First-principles data

## ThMn$_{6}$Ga$_{2}$Sn$_{4}$ (space group P6/mmm)
DFT (r2SCAN) results
remark: the magnetic order is undecided
maximum on-site magnetic moment: 3.71 Bohr magnetons
J$_{s}$: 0.99 T
abs((N_↑ − N_↓)/(N_↑ + N_↓)) at E$_{F}$: 39 %
energy of the lowest non-ferromagnetic order relative to the ferromagnetic state: 1 meV per magnetic atom

## AlTaO$_{4}$ (space group C2/m), temperature: 300
hybrid DFT (HSE06) results
phonon thermal conductivity along c at 300 K from Boltzmann transport calculations with the HSE06 hybrid functional: 14.91 W/(m·K)
measured: thermal conductivity 3.9 W/(m K) (polycrystal, 94.5% dense, 298 K, laser flash with DSC heat capacity)

## CaY3Se4 (space group I4/mmm)
r2SCAN+rVV10 results
incompressibility: 79 GPa

## triclinic KGdMo$_{2}$O$_{8}$
r2SCAN+U results
crystal density: 4.96 g/cm3
energy relative to competing phases: -36 meV/atom

## ScCrVSe$_{4}$ (space group Cm)
DFT (r2SCAN) results
formation energy per atom: -1.29 eV per atom

## Sr$_{3}$Ru$_{2}$O$_{9}$ (space group P-1)
r2SCAN with independent particles and HSE06's gap results
spread in the absorption edge across light polarizations: 0.03 eV
high-frequency dielectric constant ε$_{∞}$ in the independent-particle approximation: 5.37
theoretical maximum solar cell efficiency for a film 30 nm thick: 9.3 %
α(589 nm): 11.00 per μm

## AgAlSeS (space group I2$_{1}$2$_{1}$2$_{1}$)
DFT (r2SCAN) results
formation energy per atom: -0.82 eV per atom

## PdBr (space group R-3m)
DFT (r2SCAN) results
ρ(300 K) for 8 nm × 8 nm wire (r2SCAN, SOC-corrected where applicable): 131.1 μΩ·cm
Drude transport lifetime τ$_{tr}$ at T = 300 K: 13.4 fs
r2SCAN Ziman electron-phonon resistivity at 77 K, SOC-corrected where applicable: 23.34 μΩ·cm
r2SCAN plasma frequency: 1.71 eV
d ln ρ$_{e}$-ph/dT at T = 300 K (r2SCAN, SOC-corrected where applicable): 0.350 % per K
resistivity along the most resistive direction divided by that along the least resistive (r²SCAN, any spin-orbit correction included): 2.77

## (100) Nd$_{2}$(CN$_{2}$)$_{3}$ surface (space group C2/m)
r2SCAN+rVV10 results
remark: 4f levels left out
valence band maximum below the vacuum level: 5.47 eV

## Sr$_{2}$SnO$_{4}$ (space group P4$_{2}$/ncm)
hybrid DFT (HSE06) results
theoretical energy band gap: 4.64 eV
measured: Sr2SnO4 (Cmce): optical gap 4.6 eV (roughly, at an unstated temperature, by optical absorption)

## Hf$_{2}$CuSi$_{2}$ (space group C2/m)
DFT (r2SCAN) results
volume: 15.8 Å³ per atom

## (1-22) Na$_{4}$WO$_{5}$ surface (space group P-1)
DFT (r2SCAN) results
surface energy γ: 0.72 J m-2

## Ta4Nb4Re (space group C2/m), spin-orbit: if heavy
the bands' velocities (r2SCAN, with PBEsol's spin-orbit correction) results
plasma frequency (r2SCAN, with any SOC correction): 4.63 eV

## TiV6Ge (space group Pm-3), (211) surface
DFT (r2SCAN) results
surface energy γ: 2.46 J m-2

## CuIn$_{2}$AsTe$_{2}$ (space group I-4m2)
DFT (r2SCAN) results
crystal density: 5.80 g/cm3
energy relative to competing phases: 2 meV/atom
energy of cohesion: 3.06 eV per atom

## HfGeTe$_{3}$ (space group Pnma)
G₀W₀@r2SCAN results
onset of fast impact ionization (II) by conduction electrons in one-shot GW: 3.73 eV
theoretical G0W0 quasiparticle gap used in the ionisation rate calculation: 0.59 eV
hole energy at the onset of rapid impact ionization from G₀W₀: 3.1 eV
G0W0 electron lifetime at 15 eV above the CBM: 0.46 fs

## KMgBi (space group P4/nmm)
hybrid DFT (HSE06) results
theoretical energy band gap: 1.05 eV
measured: band gap 0.02 eV (single crystal, 5.2 K, scanning tunnelling spectroscopy)

## Y$_{2}$BeO$_{4}$ (space group Pnma)
r2SCAN+rVV10 results
formation energy per atom: -3.64 eV per atom

## KYGeS4 (space group P21)
DD-r2SCANH with spin-orbit coupling results
theoretical energy band gap: 4.38 eV
measured: band gap 3.15 eV

## ordered SnSe$_{0.5}$S$_{0.5}$ (space group P2$_{1}$/m)
hybrid DFT (HSE06) results
theoretical smallest direct gap: 1.41 eV

## olivine-type Mg$_{2}$SnSe$_{4}$
DFT (r2SCAN) results
volume: 25.4 Å³ per atom

## Cr$_{2}$Si$_{2}$O$_{7}$ (space group C2/m)
r2SCAN+U+rVV10 results
maximum on-site magnetic moment: 2.45 Bohr magnetons
J$_{s}$: 0.00 T
energy of the lowest non-ferromagnetic order relative to the ferromagnetic state: -3.6 meV per magnetic atom

## (010) CaGeN surface (space group C2/m)
DFT (r2SCAN) results
surface energy γ: 0.59 J m-2

## ordered Mg$_{0.25}$Zn$_{0.75}$O (space group Cm)
DFT (r2SCAN) results
κ$_{L}$ along a at 300 K (BTE, r2SCAN): 26.64 W/(m·K)
κ$_{L}$ along b at 300 K (r2SCAN, phonon BTE): 31.94 W/(m·K)
κ$_{ph}$ ∥ c (300 K, BTE, r2SCAN): 26.33 W/(m·K)
phonon mean free path at 50% cumulative lattice thermal conductivity at 300 K (BTE, r2SCAN): 117.6 nm
directionally averaged lattice thermal conductivity κ$_{l}$ at 300 K for a monoisotopic composition (Peierls–Boltzmann equation, r2SCAN): 30.52 W/(m·K)
four-phonon contribution to the total scattering rate of heat-carrying phonons at 300 K (BTE, r2SCAN): 8.2 %

## CaAu$_{3}$Ge (space group P4/nmm)
r2SCAN+rVV10 results
crystal density: 11.39 g/cm3
energy relative to competing phases: 30 meV/atom
energy of cohesion: 4.01 eV per atom
density of states at the Fermi energy: 0.43 per eV per atom

## orthorhombic Sc$_{2}$Mo$_{3}$O$_{12}$
r2SCAN with independent particles and HSE06's gap, where absorption reaches 1 per μm results
remark: by direct transitions alone, 0.12 eV above the indirect gap
optical absorption edge taken at α = 1 μm⁻¹: 5.27 eV

## Zr$_{2}$TaTe$_{6}$ (space group C2/m)
DFT (r2SCAN) results
imaginary part of the interband dielectric function averaged over 800–2500 nm: 14.8
mean absorption cross section per unit volume of a small sphere in water at wavelengths from 700 to 1350 nm: 7.5 μm² per μm³
mean absorption cross section per unit volume of a small sphere in water at wavelengths from 400 to 700 nm: 17.3 μm² per μm³

## Rb$_{2}$HgSnSe$_{4}$ (space group I-42m)
r2SCAN+rVV10 results
incompressibility: 24 GPa

## FeCoGa (space group P-3m1)
r2SCAN+DMFT at 600 K with a fixed double counting, paramagnetic, from the conductivity under 0.5 eV results
effective plasma frequency ω$_{p}$ from the DMFT optical spectral weight below 0.5 eV: 3.60 eV

## (111) Hf$_{4}$N surface (space group Pm-3m)
DFT (r2SCAN) results
surface energy γ: 2.04 J m-2

## olivine Lu$_{2}$ZnS$_{4}$
Boltzmann equation in r2SCAN results
ratio of coherence conductivity κ$_{c}$ to total lattice thermal conductivity κ$_{L}$ at 300 K (BTE with the r2SCAN functional): 3.55 %
r2SCAN Boltzmann-transport lattice thermal conductivity anisotropy (highest/lowest direction) at 300 K: 1.37
minimum principal component of κ$_{ph}$(300 K) from the BTE at the r²SCAN level: 3.82 W/(m·K)
⟨Γ/ω⟩ (phonon BTE, r2SCAN, 300 K): 1.96 %
mean phonon thermal conductivity at 300 K calculated with the r2SCAN functional: 4.71 W/(m·K)

## CdBe$_{2}$Se$_{3}$ (space group Fdd2)
r2SCAN+rVV10 results
κ$_{L}$ along a at 300 K (BTE, r2SCAN): 6.62 W/(m·K)
κ$_{L}$ along b at 300 K (r2SCAN, phonon BTE): 6.60 W/(m·K)
κ$_{ph}$ ∥ c (300 K, BTE, r2SCAN): 6.85 W/(m·K)
phonon mean free path at 50% cumulative lattice thermal conductivity at 300 K (BTE, r2SCAN): 214.6 nm
directionally averaged lattice thermal conductivity κ$_{l}$ at 300 K for a monoisotopic composition (Peierls–Boltzmann equation, r2SCAN): 6.88 W/(m·K)
four-phonon contribution to the total scattering rate of heat-carrying phonons at 300 K (BTE, r2SCAN): 9.6 %